First-principles data

compound; space group; measured; method; HSE06-calculated scattering efficiency S of the strongest Raman band above 50 cm⁻¹ [10⁻⁹ per cm and steradian]; HSE06-calculated total Raman efficiency S_tot for shifts above 50 cm⁻¹ without LO lines [10⁻⁹ per cm and steradian]; area of the dominant Raman line normalised to that of the whole spectrum, from the HSE06 hybrid functional [%]; ω_max(Γ) in HSE06 without LO-TO splitting [cm^-1]
AsOCl; P212121; -; HSE06+D3; 279.2; 1481.7; 19; 804
WS₂; #194; highest zone-centre phonon 438.3 cm⁻¹ (powder, 300 K, infrared reflectance); HSE06+D3; 2467.5; 4663.1; 53; 471